DFT results

* LiSbF₆ in R3̄: r2SCAN meta-GGA volumetric mass density 3.96 g/cm³, energy above the convex hull of competing phases -151 meV/atom, energy of cohesion 3.92 eV atom⁻¹
* Li₃NbO₄ in P3₁21: r2SCAN meta-GGA average volume per atom 9.2 Å³/atom; vs measured: Li3NbO4 (C2/m): volume 9.39 Å³/atom (20 K, diffraction)
* CrIrO₄ in Cmmm: r²SCAN+U incompressibility 246 GPa
* Sr₂FeTiO₆ in P4/mmm: r2SCAN meta-GGA average volume per atom 11.6 Å³/atom
* MnPtBe₄ in F4̄3m: r2SCAN meta-GGA ΔEf -0.51 eV atom⁻¹
* Ti₂NbMo in F4̄3m: GGA-PBE ΔEf -0.02 eV atom⁻¹
* Nb₆RhAu in Pm3̄: r2SCAN meta-GGA ΔEf -0.22 eV atom⁻¹
* MoOs₅Si₄ in P4/mmm: r2SCAN meta-GGA ΔEf -0.29 eV atom⁻¹
* EuGa2 in Imma: GGA-PBE volumetric mass density 7.22 g/cm³, energy above the convex hull of competing phases -30 meV/atom, energy of cohesion 2.97 eV atom⁻¹, density of states at the Fermi level 0.62 per eV per atom
* α-LiSiON: r2SCAN meta-GGA average volume per atom 9.8 Å³/atom
* Ti₃Rh in P4/mmm: GGA-PBE volumetric mass density 6.42 g/cm³, energy above the convex hull of competing phases 40 meV/atom, energy of cohesion 5.82 eV atom⁻¹, density of states at the Fermi level 1.41 per eV per atom
* RbIO3 in R3m: HSE06 hybrid DFT calculated bandgap 3.97 eV; vs measured: band gap 4.0 eV (powder)
* KOsO3 in R-3: r²SCAN+rVV10 average volume per atom 14.6 Å³/atom
* TlMnRhSe₃ in Cmcm: r2SCAN meta-GGA energy gain of the lowest magnetic state found (collinear or noncollinear) over the trial's own order 0.0 meV per magnetic atom, stabilisation energy of non-collinear magnetic order at fixed crystal structure 0.0 meV per magnetic atom, noncollinear (NCL) energy gain ΔE vs. the lowest collinear (CL) state 0.0 meV per magnetic atom, stabilisation energy of non-coplanar magnetic order with respect to the lowest-energy planar or collinear order 0.0 meV per magnetic atom, stabilisation of the most favourable collinear or non-collinear magnetic structure with respect to FM 99 meV per magnetic atom, magnetization allowing for noncollinear spins 0.00 T
* AgTaS₂ in P6₃/mmc: HSE06 hybrid DFT net magnetic moment μ 0.00 μ_B/atom
* HoLuS3 in R3c: r²SCAN+rVV10 ΔEf -2.37 eV atom⁻¹
* T′-La2CuO4 in I4/mmm: r2SCAN meta-GGA largest atomic magnetic moment 0.48 μB, magnetization 0.00 T, E(lowest non-FM order) − E(FM) -40.5 meV per magnetic atom; vs measured: La2CuO4 (orthorhombic, Cmce): ordered moment 0.48 μB (for Cu, 11 K, neutron diffraction)
* LaRh4As3 in P4/mmm: r2SCAN meta-GGA volumetric mass density 9.02 g/cm³, energy above the convex hull of competing phases 49 meV/atom, energy of cohesion 5.10 eV atom⁻¹, density of states at the Fermi level 0.46 per eV per atom
* CuHS in P213: r2SCAN meta-GGA volumetric mass density 3.40 g/cm³, energy above the convex hull of competing phases 9 meV/atom, energy of cohesion 3.26 eV atom⁻¹
* Ni₄MnO₅ in C2/c: r²SCAN+U net magnetic moment μ 0.00 μ_B/atom
* orthorhombic LiMgN: diffusion Monte Carlo on cohesion (with LDA's fixed nodes, against r²SCAN+rVV10) cohesive energy correction ΔE_coh from diffusion quantum Monte Carlo -0.11 eV atom⁻¹
* Cu₂CdO₂ in P4₁2₁2: r2SCAN meta-GGA net magnetic moment μ 0.00 μ_B/atom
* Lu₂Fe₂Ga₂C in C2/m: r2SCAN meta-GGA net magnetic moment μ 0.00 μ_B/atom
* Mn₂RuO₆ in P4₂/mnm: r²SCAN+U largest atomic magnetic moment 2.80 μB, magnetization 0.53 T, absolute value of the spin polarization at EF 100 %